Calculations on GaLa3Mg2 (space group Cmmm) with r²SCAN yield a volume of 29.8 A^3/atom.
With PET-OMat-S (machine-learned potential), we obtain for Ba4MnZn3Ge4 (space group I-42m) a volume of 27.1 A^3/atom.
Calculations on Ag2BaSi2 (space group I4/mmm) (under biaxial strain of +1% in the (110) plane) with HSE06 yield a volume of 22.1 A^3/atom.
With HISS, we obtain for ordered CuHgScTe0.5S2.5 (space group P1) a volume of 23.9 A^3/atom.
With MACE-MPA-0 (machine-learned potential), we obtain for AuInAg2 (space group P4mm) a volume of 19.4 A^3/atom.
With BEEF-vdW, we obtain for ordered Sr0.5Ca0.5Cd (space group Amm2) a volume of 34.3 A^3/atom.
With r²SCAN+rVV10, we obtain for AlCoGe (space group P4/nmm) (under biaxial strain of +2% in the (110) plane) a volume of 14.3 A^3/atom.
With PBEsol, we obtain for CoPtW (space group Imm2) a volume of 13.5 A^3/atom.
With vdW-DF2, we obtain for BaBrLuO6 (space group P312) (at 6 gigapascals) a volume of 15.7 A^3/atom.
With PET-MAD-S 1.6 (machine-learned potential), we obtain for F5FrPb2 (space group I4/mmm) a volume of 19.6 A^3/atom.
With r²SCAN, we obtain for BO3Sr (space group P1) a volume of 13.7 A^3/atom.
With PET-MAD-S 1.6 (machine-learned potential), we obtain for AuSbSn (space group P3m1) a volume of 25.4 A^3/atom.
With LDA, we obtain for CuPS3 (space group P42/mnm) a volume of 19.4 A^3/atom.
With HSE12s, we obtain for Ga2Al3P2Sb3 (space group R3m) (at 1.5 GPa) a volume of 24.9 A^3/atom.
Calculations on 2H-SnS2 (space group P-3m1) with rev-vdW-DF2 yield a volume of 23.0 A^3/atom.
Calculations on FNSiSnSr6 (space group F-43m) with PBEsol yield a volume of 26.6 A^3/atom.
With PBEsol, we obtain for rhombohedral LaAlO3 (space group R-3c) (+2.4% uniaxial strain along [1-100]) a volume of 10.9 A^3/atom. Experiment gives unstrained LaAlO3 (R-3c) a volume of 10.85 Å³/atom (diffraction).
With PBEsol, we obtain for B2GeMgN4 (space group I-42m) (under uniaxial strain of -2.4% in the [100] direction) a volume of 8.4 A^3/atom.
Calculations on As3B4Ga2Sb3 (space group P3m1) (under biaxial strain of -1% in the (0001) plane) with r²SCAN yield a volume of 18.6 A^3/atom.
With LDA, we obtain for Br3ClF4Rb2Sc2 (space group I4mm) (under biaxial strain of -3% in the (001) plane) a volume of 22.2 A^3/atom.
Calculations on Ca2CdTeO6 (space group R3) with r²SCAN+D4 yield a volume of 13.1 A^3/atom.
With SevenNet-0 (machine-learned potential), we obtain for Cr2FeS4 (space group C2/m) (under biaxial strain of -2.4% in the (001) plane) a volume of 13.4 A^3/atom. Experimentally, unstrained Cr2FeS4 (Fd-3m) has a volume of 17.85 Å³/atom (diffraction).
With PET-OMat-S (machine-learned potential), we obtain for AsCsRb2 (space group Fm-3m) a volume of 41.4 A^3/atom.
With r²SCAN, we obtain for Cl2HgO2PbSn (space group Cm) a volume of 22.0 A^3/atom.